DFT results

According to r2SCAN+rVV10, Ca3RhBi2 [No. 62] has a V/N of 28.4 Å3/atom.

At the r2SCAN level, YNbRh2Sb2 [No. 31] shows a V/N of 21.2 Å3/atom.

At the r2SCAN level, Sr2Pd3SnGe4 [No. 115] shows a V/N of 20.8 Å3/atom.

At the r2SCAN level, Ni5Pt [No. 8] shows a V/N of 11.5 Å3/atom.

According to r2SCAN+rVV10, Cs2PuI4Br2 [No. 12] has a V/N of 42.3 Å3/atom.

According to r2SCAN+rVV10, C8H8Cu2Mo4N4O13 [No. 2] has a V/N of 11.6 Å3/atom.

According to r2SCAN+U, CuNi2AsO6 [No. 1] has a V/N of 9.6 Å3/atom.

At the r2SCAN level, YPdAl3 [No. 62] shows a V/N of 18.8 Å3/atom.

At the r2SCAN+rVV10 level, CsMg4AsP2 [No. 123] shows a V/N of 25.5 Å3/atom.

According to r2SCAN+rVV10, Cs2RbGe2Br7 [No. 12] has a V/N of 36.1 Å3/atom.

According to r2SCAN, CaHfRh [No. 129] has a V/N of 24.5 Å3/atom.

At the r2SCAN level, Ba4In3Si [No. 25] shows a V/N of 39.4 Å3/atom.

According to r2SCAN, Ru4Ga3Ge [Pmmm] has a V/N of 13.5 Å3/atom.

At the r2SCAN+rVV10 level, Rb5PdPoO2 [No. 123] shows a V/N of 33.5 Å3/atom.

According to r2SCAN+rVV10, RbMnP2S7 [No. 5] has a V/N of 23.9 Å3/atom.

At the r2SCAN level, TiNbPd2 [P4/mmm] shows a V/N of 15.8 Å3/atom.

At the r2SCAN+rVV10 level, Sb2AsSe2 [No. 12] shows a V/N of 26.6 Å3/atom.

According to r2SCAN+rVV10, CaY2Se4 [Pnma] has a V/N of 26.6 Å3/atom.

At the r2SCAN level, FrBi(CO3)2 [No. 15] shows a V/N of 16.2 Å3/atom.

According to r2SCAN, Zr3SiO [Cmcm] has a V/N of 16.5 Å3/atom.

At the r2SCAN+rVV10 level, BaAuSe3 [No. 11] shows a V/N of 30.5 Å3/atom.

At the r2SCAN level, Dion–Jacobson layered perovskite CsBa2Nb3O10 shows a V/N of 15.6 Å3/atom. In experiments on CsBa2Nb3O10 (P4/mmm), the volume is 15.40 Å³/atom (diffraction).

At the r2SCAN level, HfCoRuGa [No. 216] shows a V/N of 14.2 Å3/atom.

At the r2SCAN level, BaMgMnS3 [No. 63] shows a V/N of 22.7 Å3/atom.